vdW-DF3-opt2 gives paraelectric CsH2PO4 a longitudinal sound velocity of 3.53 km s⁻¹, a shear wave velocity of 1.87 km s⁻¹ and a Debye temperature θD of 246 K.
PBE0 gives red bronze Mo3KO9 a spin magnetic moment of Mo of 0.00 Bohr magnetons.
r2SCAN0 gives orthorhombic perovskite OsNaO3 a volume of 10.6 Å3/atom.
r2SCAN+D4 predicts that lime (CaO) has a stiffness matrix element C33 of 237 GPa, a stiffness matrix element C44 of 79.7 GPa and a stiffness matrix element C66 of 79.7 GPa. Measurements on CaO (Fm-3m) find a C44 of 81 GPa (single crystal, single-crystal ultrasonics).
HSE06+D3 gives famatinite-type Cu3SbSe4 a lattice parameter a of 5.586 angstrom and a c of 11.151 angstrom. In experiments on it, a = 5.65, c = 11.24 Å (polycrystal, 97.8% dense, powder XRD).
PET-OMat, harmonic, on a structure that the potential relaxed and DFT didn't predicts that B3 AlAs (remark: without LO-TO splitting) has a highest phonon wavenumber at q = 0 (without LO–TO splitting) of 348 1/cm. Measurements on AlAs (F-43m) find a highest zone-centre phonon of 363 cm⁻¹ (zinc blende, Raman).
rev-vdW-DF2 gives stibnite Sb2S3 (Pnma) a lattice parameter a of 11.385 angstrom, a cell parameter along the b axis of 3.872 angstrom and a c of 11.099 angstrom. Measurements on it find a = 11.305, b = 3.836, c = 11.223 Å (225 K, diffraction, on the paper's own axes).
r2SCAN0 gives MnCoNiLi3O6 (C2) a lattice parameter a of 4.926 angstrom, a cell parameter along the b axis of 8.509 angstrom, a c of 4.983 angstrom and a β of 109.44 deg.
r²SCAN gives ZnNa2Ge2Se6 (I4/mcm) a cohesive energy per atom of 3.15 eV atom⁻¹.
LDA predicts that orthorhombic FeSi2 has a net spin moment of 0.00 μ_B/atom.
MACE-MPA-0 (a learned potential that was trained on PBE), at its own relaxed structure and not DFT's gives B33 ZrNi (Cmcm) a volume of 16.8 Å3/atom. Experimentally, it has a volume of 16.65 Å³/atom (diffraction).
HSEsol gives monoclinic Ni3Ta a spin magnetic moment of Ni of 0.00 Bohr magnetons.